PET-OMAD-S (machine-learned potential) predicts that WC-type MoP has an average volume per atom of 14.1 Å³ per atom. Experiment gives MoP (P-6m2) a volume of 14.35 Å³/atom (diffraction).
DFT-LDA gives Ba (space group Im-3m) (at 1.5 GPa) an average volume per atom of 45.0 Å³ per atom. In the lab, Ba (Im-3m) at ambient pressure shows a volume of 63.44 Å³/atom (300 K, diffraction).
DFT (PBEsol) predicts that hexagonal close-packed Li has an average volume per atom of 20.2 Å³ per atom. Experimentally, it has a volume of 21.34 Å³/atom (78 K, diffraction).
PET-OMat-S (machine-learned potential) gives half-Heusler MgLiAs an average volume per atom of 19.9 Å³ per atom.
PET-OMAD-S (machine-learned potential) predicts that half-Heusler BiNiMg has an average volume per atom of 19.7 Å³ per atom.
DFT (PBEsol) gives the cadmium mercury sulfide CdHg3S4 (space group Cm, monoclinic) an average volume per atom of 25.4 Å³ per atom.
PBE+D3(BJ) gives the cadmium carbide Cd2C (space group Fm-3m, cubic) an average volume per atom of 16.2 Å³ per atom.
DFT (PBEsol) predicts that rhombohedral perovskite NbKO3 has an average volume per atom of 12.8 Å³ per atom. As measured, NbKO3 (P4mm) has a volume of 12.98 Å³/atom (diffraction).
DFT (PBEsol) gives face-centered tetragonal In (+3% strain applied along the [100] axis) an average volume per atom of 25.7 Å³ per atom. Measurements on unstrained In (I4/mmm) find a volume of 26.14 Å³/atom (diffraction).
PET-OMAD-S (machine-learned potential) gives the sodium germanide NaGe3 (space group Pm-3m, cubic) an average volume per atom of 18.7 Å³ per atom.
RPBE gives ScGaN2 (space group R-3m) an average volume per atom of 10.9 Å³ per atom.
r²SCAN+SOC predicts that NaNCSe (space group R3m, rhombohedral) has an average volume per atom of 21.5 Å³ per atom.
DFT (PBEsol) gives NaYS2 (space group R-3m) an average volume per atom of 22.1 Å³ per atom. Experimentally, NaYS2 (R-3m) has a volume of 22.49 Å³/atom (302 K, diffraction).
GFN1-xTB (tight binding) predicts that 2H-Ge has an average volume per atom of 24.3 Å³ per atom. Experiment gives Ge (Fd-3m) a volume of 22.63 Å³/atom (diffraction).
DFT-LDA predicts that the tin silicide SnSi3 (space group Fmm2, orthorhombic) ((001) biaxial strain, ε = +0.5%) has an average volume per atom of 24.5 Å³ per atom.
DFT (PBEsol) predicts that cubic ZnS (under an applied pressure of 6 GPa) has an average volume per atom of 18.0 Å³ per atom. Experiment gives ZnS (F-43m) at ambient pressure a volume of 20.51 Å³/atom (diffraction).
DFT (PBE) predicts that zinc-blende SiC ((001) biaxial strain, ε = +1%) has an average volume per atom of 10.6 Å³ per atom. In the lab, unstrained SiC (F-43m) shows a volume of 10.35 Å³/atom (diffraction).
GFN1-xTB (tight binding) gives BN (space group F-43m) (-4.5% biaxial strain in the (001) plane) an average volume per atom of 5.5 Å³ per atom. In the lab, unstrained BN (F-43m) shows a volume of 5.91 Å³/atom (diffraction).
PET-OMAD-S (machine-learned potential) predicts that rhombohedral GeTe ((0001) biaxial strain, ε = -2.4%) has an average volume per atom of 25.6 Å³ per atom. Experimentally, unstrained GeTe (Fm-3m) has a volume of 27.27 Å³/atom (diffraction).
r2SCAN meta-GGA predicts that CsCl-type ZnY ((001) biaxial strain, ε = +1%) has an average volume per atom of 22.9 Å³ per atom. As measured, unstrained ZnY (Pm-3m) has a volume of 22.90 Å³/atom (diffraction).
MS2 gives the cesium platinum carbide Cs2PtC2 (space group P-3m1, trigonal) an average volume per atom of 29.1 Å³ per atom. Experimentally, it has a volume of 28.71 Å³/atom (diffraction).
DFT (PBEsol) gives rock-salt PbTe (space group Fm-3m, cubic) an average volume per atom of 33.4 Å³ per atom. Measurements on it find a volume of 33.61 Å³/atom (298 K, diffraction).
PET-OMat-S (machine-learned potential) predicts that fluorite-type Al2Au ((110) biaxial strain, ε = +0.8%) has an average volume per atom of 18.5 Å³ per atom. Experiment gives unstrained Al2Au (Fm-3m) a volume of 18.00 Å³/atom (diffraction).
EAM (force field) gives alpha-Ti an average volume per atom of 17.9 Å³ per atom. As measured, it has a volume of 17.66 Å³/atom (diffraction).
RPBE gives intermetallic MgCd5 (space group P-62m, hexagonal) (remark: doubtful: it relaxed to a cell whose proportions differ from the given one's by over 8%) an average volume per atom of 22.3 Å³ per atom.
DFT (PBEsol) gives In3N2As (space group P3m1) an average volume per atom of 19.1 Å³ per atom.
AM05 gives β1-Ni3Si (under an applied pressure of 3 GPa) an average volume per atom of 10.2 Å³ per atom.
DFT (PBEsol) gives the indium gallium nitride InGaN2 (space group R3m, rhombohedral) (+2.4% strain applied along the [0001] axis) an average volume per atom of 13.6 Å³ per atom.
PET-OMat-S (machine-learned potential) predicts that rock-salt HfN has an average volume per atom of 11.6 Å³ per atom. Measurements on it find a volume of 11.53 Å³/atom (diffraction).
DFT (PBE) predicts that intermetallic CaMg2Bi2 (space group P-3m1, trigonal) has an average volume per atom of 30.7 Å³ per atom. Experimentally, CaMg2Bi2 (P-3m1) has a volume of 29.76 Å³/atom (diffraction).
DFT (PBEsol) predicts that fluorite-type Ga2Au (-1.2% strain applied along the [001] axis) has an average volume per atom of 18.8 Å³ per atom. Measurements on unstrained Ga2Au (Fm-3m) find a volume of 18.57 Å³/atom (diffraction).
DFT (PBEsol) gives NaZnSb (space group P4/nmm) (at 1 GPa) an average volume per atom of 23.2 Å³ per atom. When NaZnSb (P4/nmm) at ambient pressure is measured, the volume is 24.61 Å³/atom (diffraction).